Simulation summary

Crystal & Symmetry & System & Functional & Remark & Result & observed \\
\hline
Ba$_2$GaTaO$_6$ & #123 & - & GGA-PBE & - & crystallographic density D$_x$ 7.554 g cm⁻³; average distance from each atom to its closest neighbor 2.159 angstrom; cell parameter a 4.054 angstrom; c 8.310 angstrom; Ga-site bond length averaged over the 6 nearest neighbours 2.077 angstrom & - \\
MnSnNAs & #156 & - & RPBE & - & magnetic moment 0.71 μB/atom & - \\
HfSn3Se6S2 & - & sheet, -1.5% biaxial strain in its plane & GGA-PBEsol & doubtful: the gap is so narrow that the bands may be inverted & directional harmonic mean hole mass ⟨1/m$_h$*⟩⁻¹ 0.406 mₑ & - \\
ilmenite-type ZnGeO$_3$ & - & uniaxial strain ε = +2% along [1-100] & GGA-PBE & - & average volume per atom 10.4 Å^3/atom & - \\
YCl$_3$ & - & ultrathin sheet & GGA-PBEsol & - & computed electronic band gap 5.06 eV & - \\
Ga$_3$SbN$_4$ & #38 & - & MACE-MPA-0 (machine-learned potential) & without LO-TO splitting & highest phonon wavenumber at q = 0 (without LO–TO splitting) 514 cm-1 & - \\
PdInSn$_2$ & #164 & - & revPBE & - & computed electronic band gap 0.00 eV & - \\
NaGaSi$_2$O$_6$ & #15 & uniaxial strain ε = +1.5% along [100] & GGA-PBE & - & cell parameter a 9.873 angstrom; unit-cell parameter b 8.801 angstrom; c 5.353 angstrom; crystallographic density D$_x$ 3.690 g cm⁻³; average distance from each atom to its closest neighbor 1.743 angstrom; minimum first-shell distance around Na 2.409 angstrom & NaGaSi2O6 (C2/c): a = 9.555, b = 8.701, c = 5.269 Å (single crystal, 295 K, single-crystal X-ray diffraction, on the paper's own axes) \\
Ni$_6$GaSn & #187 & - & SevenNet-l3i5 (machine-learned potential) & - & average volume per atom 12.2 Å^3/atom & - \\
MgAl & P4/mmm & - & PET-MAD-S 1.6 (machine-learned potential) & - & single-crystal elastic constant C44 34.67 GPa; ν (Hill average) 0.232; isotropic aggregate V$_P$ 6.778 km/s; transverse sound velocity v$_t$ of the polycrystalline aggregate 4.005 km/s; Debye temperature (elastic) 497.1 K & - \\
Ag2CO3 & P63/mmc & - & mBJ & - & electron effective mass 0.61 mₑ & - \\
Au$_4$GaSn & #146 & - & revPBE+D3(BJ) & - & electronic DOS in a window of about ±0.2 eV centered on the Fermi energy 0.297 states/eV per atom & - \\